First-principles data

* zinc-blende GaSb (F-43m), on the r2SCAN+rVV10 structure: HISS computed minimum vertical gap between the valence and conduction bands 1.20 eV; vs measured: band gap = 0.72 eV (sphalerite)
* PbSiO3 (P2/c): r²SCAN, corrected for spin-orbit coupling computed minimum vertical gap between the valence and conduction bands 3.35 eV
* LiF (lithium fluoride) (Fm-3m): PBE0 computed minimum vertical gap between the valence and conduction bands 12.29 eV; vs measured: band gap = 13.7 eV (rock salt, mostly low-temperature values)
* NaCl-type barium sulfide, r2SCAN+rVV10 optimized structure: QSGW with the vertex computed minimum vertical gap between the valence and conduction bands 4.17 eV; vs measured: smallest direct gap = 3.94 eV (NaCl type, single crystal, 2 K, direct gap at X point)
* Na2Ti6O13 (sodium hexatitanate) (C2/m): vdW-DF3-opt2 computed minimum vertical gap between the valence and conduction bands 3.04 eV; vs measured: band gap = 3.5 eV (powder)
* rutile-type magnesium hydride, structure from r2SCAN relaxation: r²SCAN0 computed minimum vertical gap between the valence and conduction bands 6.96 eV
* alpha-antimony tetroxide: HSE06, corrected for spin-orbit coupling computed minimum vertical gap between the valence and conduction bands 3.35 eV; vs measured: band gap = 3.26 eV (powder, UV-vis absorption at room temperature)
* BaH2 (Pnma): HSE06 hybrid DFT computed minimum vertical gap between the valence and conduction bands 4.44 eV
* Sr2CdGe2OS6 (P-42_1m): r²SCAN0 computed minimum vertical gap between the valence and conduction bands 4.75 eV; vs measured: band gap = 2.95 eV (tetragonal)
* Nb3Br8 (R-3m): LAK computed minimum vertical gap between the valence and conduction bands 0.84 eV; vs measured: optical gap = 0.37 eV (layer-dimerized low-temperature phase, single crystal, FTIR transmission spectroscopy)
* Cs3As (P63cm), on the r2SCAN+rVV10 structure: an optimally tuned hybrid with spin-orbit coupling computed minimum vertical gap between the valence and conduction bands 0.91 eV
* KAg2PS4 (I-42m): revPBE+D3 computed minimum vertical gap between the valence and conduction bands 1.50 eV
* TlInP2Se6 (P-1), r2SCAN+rVV10 optimized structure: DD-RSH-CAM with spin-orbit coupling computed minimum vertical gap between the valence and conduction bands 2.61 eV
* Cs3Bi2Br9 (P-3m1), on the r2SCAN+rVV10 structure: PBEsol-1/2 computed minimum vertical gap between the valence and conduction bands 3.64 eV; vs measured: optical gap = 2.84 eV (spectroscopic ellipsometry)
* kesterite-type copper zinc germanium sulfide: DFT-LDA computed minimum vertical gap between the valence and conduction bands 0.67 eV; vs measured: band gap = 2.07 eV (300 K, optical transmission)
* orthorhombic perovskite sodium magnesium fluoride: DFT (PBEsol) computed minimum vertical gap between the valence and conduction bands 6.87 eV
* Pb2O3 (lead sesquioxide) (P2_1/c): HSE06, corrected for spin-orbit coupling computed minimum vertical gap between the valence and conduction bands 2.25 eV
* Cs2W3O9(TeO3) (P6_3): HSEsol computed minimum vertical gap between the valence and conduction bands 4.07 eV
* PtS (platinum(II) sulfide) (P4_2/mmc): r²SCAN, corrected for spin-orbit coupling computed minimum vertical gap between the valence and conduction bands 0.70 eV; vs measured: band gap = 1.4 eV (powder, diffuse reflectance)
* RbCu2VS4 (Ama2), on the r2SCAN structure: LC-ωPBE computed minimum vertical gap between the valence and conduction bands 6.98 eV; vs measured: band gap = 1.45 eV (optical measurement)
* K2Te (potassium telluride) (Fm-3m), r2SCAN+rVV10 optimized structure: G₀W₀@PBE computed minimum vertical gap between the valence and conduction bands 3.83 eV
* monoclinic strontium chromate, structure from r2SCAN relaxation: B3LYP computed minimum vertical gap between the valence and conduction bands 4.61 eV
* CsGeB3O7 (Pna21): vdW-DF3-opt2 computed minimum vertical gap between the valence and conduction bands 4.64 eV; vs measured: band gap = 5.76 eV
* α-silver gallium oxide (R-3m): r²SCANh computed minimum vertical gap between the valence and conduction bands 3.23 eV; vs measured: AgGaO2 (β, Pna21): band gap = 2.1 eV
* PbVO2(SeO3)F (Pbca): r²SCAN0 computed minimum vertical gap between the valence and conduction bands 5.16 eV
* pyrophanite (manganese titanate) (R-3): r²SCAN+rVV10 computed minimum vertical gap between the valence and conduction bands 1.94 eV
* CdI2-type manganese(II) iodide, at the r2SCAN+U+rVV10 geometry: HISS computed minimum vertical gap between the valence and conduction bands 4.17 eV; vs measured: MnI2 (P-3m1): band gap = 4.4 eV (film, 1 layer, scanning tunnelling microscopy and spectroscopy)
* vacancy-ordered double perovskite cesium tin(IV) iodide, r2SCAN+rVV10 optimized structure: QSGW computed minimum vertical gap between the valence and conduction bands 2.06 eV
* rock-salt barium oxide: HSE06 hybrid DFT computed minimum vertical gap between the valence and conduction bands 3.31 eV; vs measured: smallest direct gap = 3.98 eV (NaCl type, single crystal, 2 K, direct gap at X point)
* CdSb-type zinc monoarsenide: vdW-DF3-opt2 computed minimum vertical gap between the valence and conduction bands 0.59 eV
* KVO3 (Pbcm): PBE0 computed minimum vertical gap between the valence and conduction bands 5.59 eV; vs measured: band gap = 3.1 eV (powder, 295 K, diffuse reflectance)
* defect stannite HgIn2Te4: HSE06+D3 computed minimum vertical gap between the valence and conduction bands 1.27 eV; vs measured: band gap = 0.9 eV (defect stannite, single crystal, 300 K, direct, E perpendicular to c, electroreflectance)